With DFT (PBEsol), we obtain for cubic BaPbO3 [Pm-3m] an average DOS within approximately ±0.2 eV of the Fermi level of 0.353 states/eV per atom.
Calculations on Co2Ni2SiGe3 [Pm] with MACE-MPA-0 (machine-learned potential) yield a Voigt–Reuss–Hill shear modulus of 64.55 GPa and an aggregate Young's modulus Y (VRH) of 169.3 GPa.
With PW91, we obtain for In2Al4PAs5 [Cm] a ΔHf of -0.4 eV per atom.
With PBE+D3(BJ), we obtain for WMo2S6 [P3m1] (-2% uniaxial strain along [11-20]) an average transverse strain of 0.421 %.
Calculations on In2SbAs [Cm] (R3m-type ordering) with PBE+D4 yield an energy difference ΔE with respect to the Cm ordered configuration of 12.59 meV atom⁻¹.
Calculations on V3Al [Pm-3n] with AM05 yield an average DOS within approximately ±0.2 eV of the Fermi level of 1.934 states/eV per atom.
Calculations on Hf2ZrTiN4 [Cm] with DFT-LDA yield an average DOS within approximately ±0.2 eV of the Fermi level of 0.355 states/eV per atom.
With DFT-LDA, we obtain for Al2AsN [P4/mmm] (-3% uniaxial strain along [100]) a lowest optical phonon frequency at Γ (imaginary shown as negative) of -334.0 cm-1.
Calculations on delafossite ScCuO2 [R-3m] (+2.4% [0001] uniaxial strain, lateral dimensions fixed) with PBE0 yield a theoretical direct band gap of 4.483 eV. In the lab, unstrained ScCuO2 (3-layer polytype, R-3m) shows an optical gap of 3.88 eV (powder, UV-vis absorption spectra).
With PET-MAD-S 1.6 (machine-learned potential), we obtain for cubic double perovskite Cs2NaBiI6 (+0.75% isotropic strain within the (111) plane) a strain energy of 0.401 meV atom⁻¹ and an average in-plane stress (σxx + σyy)/2 (tensile > 0) of 0.171 GPa.
Calculations on In5GaSb6 [C2/m] (at 1 GPa) with DFT (PBE) (remark: doubtful) yield an average DOS within approximately ±0.4 eV of the Fermi level of 0.543 states/eV per atom.
Calculations on an atomically thin sheet of BiSbSe2Te (+1% equibiaxial in-plane strain) with DFT (PBEsol) yield a lowest optical phonon frequency at Γ (imaginary shown as negative) of 46.81 cm-1.
Calculations on LaTiAl2O6 [R32] (lattice parameters set to LaYAl2O6 values) with HSE06 hybrid DFT yield a net spin moment of 0.1 μB per atom.
With MACE-MPA-0 (machine-learned potential), we obtain for Sn3Si5 [R3m] (+1.6% isotropic strain within the (0001) plane) a strain energy of 5.010 meV atom⁻¹ and an average in-plane stress (σxx + σyy)/2 (tensile > 0) of 1.905 GPa.
Calculations on Ge2BiSb3S8 [C222] with DFT (PBEsol) yield a density of 5.062 g/cm^3, a mean distance to the closest neighbouring atom of 2.672 Å, a lattice parameter a of 7.704 Å, a unit-cell edge length b of 10.79 Å, a cell parameter along the c axis of 7.706 Å and a S-site bond distance averaged over the first neighbor shell of 2.717 Å.
With PBE0@PBE, we obtain for antifluorite K2PtCl6 [Fm-3m] a theoretical electronic band gap of 3.9 eV.
With DFT (PBEsol), we obtain for GeSiO4 [F-43m] a ν (Hill average) of 0.359, an aggregate compressional wave velocity VP of 8.788 km/s, a transverse acoustic velocity vT in polycrystalline form of 4.125 km/s and an elastic-constant Debye temperature TD of 518.9 K.
Calculations on Ga7PAs6 [R3m] with r2SCAN meta-GGA (remark: doubtful: it includes the strain energy of another functional's geometry) yield a ΔHf of -0.5 eV per atom.
With DFT (PBEsol), we obtain for BaZnF4 [R-3m] (P = 15 GPa) an average volume per atom of 12 Å³ per atom. Experimentally, BaZnF4 (Cmc21) at ambient pressure has a volume of 14.79 Å³/atom (10 K, diffraction).
With DFT (PBE), we obtain for AlTaO4 [Cmc2_1] (under uniaxial strain of +3% in the [001] direction) a lattice parameter a of 3.593 Å, a unit-cell edge length b of 16.06 Å, a cell parameter along the c axis of 5.176 Å, a density of 6.046 g/cm^3, a mean distance to the closest neighbouring atom of 1.851 Å and a shortest bond length from O to its first coordination sphere of 1.793 Å. Measurements on unstrained AlTaO4 (alumotantite, Pbcn) find a density of 7.47 g/cm³.
Calculations on Ti2SSe3 [P3m1] with PBE+D3(BJ) yield an average volume per atom of 20 Å³ per atom.
With r2SCAN meta-GGA, we obtain for MnSe2O6 [P2_1/c] (+3% [001] uniaxial strain, lateral dimensions fixed) (remark: doubtful) a hole eff. mass (directional harmonic avg.) of 3.218 mₑ.
Calculations on MgHg3Se4 [Pm] (on the lattice of MgHg3S4) with r2SCANh yield a theoretical electronic band gap of 1.0 eV.
With PBE+D3(BJ), we obtain for HfZrTa2Te8 [P2/m] an average volume per atom of 27 Å³ per atom.